DFT results

Within DFT (PBEsol), GeSi₇ in Pm is found to have a computed minimum direct band gap of 0.289 eV. Within r2SCAN meta-GGA, K₂Al₂Se₃S in P1 is found to have a CBM effective mass of 0.34 m₀. Within DFT-LDA, CdAt3 in C2 (remark: without LO-TO splitting) is found to have a highest-frequency Γ mode without LO–TO splitting of 144 1/cm. BaSrCa₂O₈ in C2/m was studied in r2SCAN+D3(BJ), where its frequency of the highest optical mode at Γ in the computed cell equals 956.2 1/cm. Within N12, Hf₅In in P4/mmm is found to have an E_f of -0.02 eV/atom. Within DFT (PBEsol), Y₃ScS₈ in P1 is found to have an ε_s of 13.0. AlSiCN in P3m1 was studied in r2SCAN meta-GGA, where its V/N equals 10.4 Å^3/atom. Within r2SCAN meta-GGA, Mg₂NiAu in Fm3̄m is found to have a V/N of 15.5 Å^3/atom. AuPbAs in P3m1 (keeping the AuSbAs lattice) was studied in HSE06 hybrid DFT, where its computed bandgap energy equals 0.00 eV. Te in P41 was studied in PET-MAD-S 1.6+D3(BJ) (machine-learned potential), where its V/N equals 35.0 Å^3/atom. Experimentally, Te (P3221) has a volume of 33.77 Å³/atom (diffraction). Within TPSSh, Ag2GeS3 in Cmc21 is found to have a computed minimum direct band gap of 1.433 eV. In experiments on Ag2GeS3 (Cmc21), the smallest direct gap is 2.13 eV (powder, UV-vis diffuse reflectance). Hg₃As₂BrCl in P1 was studied in vdW-DF3-opt2, where its V/N equals 29.4 Å^3/atom. Within r2SCAN meta-GGA, Nb in Pm3̄n is found to have a volumetric mass density of 8.335 g/cc, an average nearest-neighbor distance of 2.723 Å, a cell length a of 5.290 Å and an average bond length from Nb to its 12 closest atoms of 3.024 Å. Experimentally, Nb (bc cubic, Im-3m) has a density of 8.57 g/cm³ (293 K). Within DFT (PBEsol), PdNiGe₂ in Pmc2₁ is found to have an electronic density of states near the Fermi level (within about 0.2 eV) of 0.303 states/eV per atom. Nb₃Ta₂Mo₂ in R3̄m was studied in DFT (PBEsol), where its electronic density of states near the Fermi level (within about 0.2 eV) equals 0.920 states/eV per atom, its G_H equals 54.71 GPa, its aggregate Young's modulus Y (VRH) equals 151.3 GPa, its elastic stiffness coefficient c11 equals 275.9 GPa, its elastic stiffness coefficient c12 equals 188.5 GPa and its elastic stiffness coefficient c13 equals 175.2 GPa. Ti₂W in I4/mmm ((001) in-plane biaxial strain of -1.5%) was studied in vdW-DF2, where its computed bandgap energy equals 0.00 eV.